Compound & Symmetry & Method & Luminescence energy of divalent manganese [eV] \\
\hline
Ca$_2$Sn$_3$O$_8$ & R$\bar{3}$m, #166 & a hybrid's calculation of manganese's light (HSE06 ΔSCF on r2SCAN+U's structure, scaled to measurement) & 2.061 \\